Computed values

Compound	Space group	System	Method	Remark	Result	observed
simple hexagonal Sn	-	-	r2SCAN+U+rVV10	-	theoretical density 7.29 g cm⁻³; DOS at the Fermi level 0.464 per eV per atom	Sn (white (β), I41/amd): density = 7.28 g/cm³ (298 K)
CaSc2O4	Pnma	-	r2SCAN+rVV10	-	theoretical density 3.95 g cm⁻³; energy relative to competing phases -24 meV per atom; cohesive energy (E_coh) 6.91 eV atom⁻¹	density = 3.89 g/cm³
Cr3Pt4Ga	Cmmm	-	r²SCAN	-	net magnetization 0.00 μB/atom	-
rhombohedral FeF3	R-3c	-	r2SCAN+U	-	mean atomic volume 12.8 Å³/atom	volume = 12.98 Å³/atom (diffraction)
La2Sn2O5	P2_1/m	-	r2SCAN+rVV10	-	net magnetization 0.00 μB/atom	-
BaLa3Y2ScHfO12	P2_1	-	HSE	-	calculated E_g^dir 6.02 eV; calculated E_gap with SO coupling 5.99 eV	-
Ba4TiNb3O12	Im-3m	-	r²SCAN	-	calculated band gap 0.00 eV	-
BC3N	R3m	-	r²SCAN	-	formation enthalpy -0.55 eV atom⁻¹	-
FeScGeSe5	P-1	-	r2SCAN+rVV10	-	calculated band gap 0.77 eV	-
La2NiInO6	P-1	-	r2SCAN+U	-	theoretical density 7.09 g cm⁻³; energy relative to competing phases 34 meV per atom	-
YMo2N5	Pmmn	-	r²SCAN	-	calculated E_g^dir 0.64 eV	-
Sb2F5	C2	-	r2SCAN+rVV10	-	mean atomic volume 16.1 Å³/atom	-
WCo3(11-23)	P-6m2	-	r²SCAN	perhaps lowered by a distortion	surface energy per unit area 2.21 J/m²	-
PdHf2O5	C2	non-spin-polarized	r²SCAN	-	formation enthalpy -2.91 eV atom⁻¹	-
LiZrPtAl	F-43m	-	HSE	-	calculated E_g^dir 2.21 eV; calculated E_gap with SO coupling 1.73 eV	-
NiIrO4	P-42_1m	-	r2SCAN+U	-	theoretical density 8.61 g cm⁻³; energy relative to competing phases 25 meV per atom; DOS at the Fermi level 0.27 per eV per atom	-
Ni3Mo8N12	C2/m	-	r²SCAN	-	mean atomic volume 10.0 Å³/atom	-
Ra2Ni2O5	R32	-	r2SCAN+U	-	calculated E_g^dir 2.01 eV	-
Li5Fe3O8	C2/m	double counting: following, bands: pbesol, kelvin: 600	PBEsol+DMFT at 600 K	-	magnetic-ion contribution to the states at the poorer edge of the DMFT gap (0 if there is no gap or a wide band sets it) 27 %	-
LiBO2	P4_12_12	-	GW (G0W0 from r2SCAN)	-	calculated band gap 11.20 eV	LiBO2 (P21/c): optical gap = 7.56 eV (vacuum-UV transmission cutoff)
Ga2MoSe6	P6_3/mmc	-	r2SCAN+rVV10	-	mean atomic volume 23.3 Å³/atom	-
Cs2KLi2I5	Pnma	compare: mixture	RPBE	-	RPBE equilibrium volume 53.03 Å³/atom; E_form (GGA-RPBE) -1.403 eV atom⁻¹	-
Hg2Mn3O8	C2/m	-	r2SCAN+U	-	maximum on-site magnetic moment 2.68 μ_B; magnetic polarization J 0.00 T; magnetic energy difference ΔE = E_other − E_FM (lowest-energy other order) -1 meV per magnetic atom	-
S6O18	R-3	-	r2SCAN+D4	-	compression modulus 13 GPa	-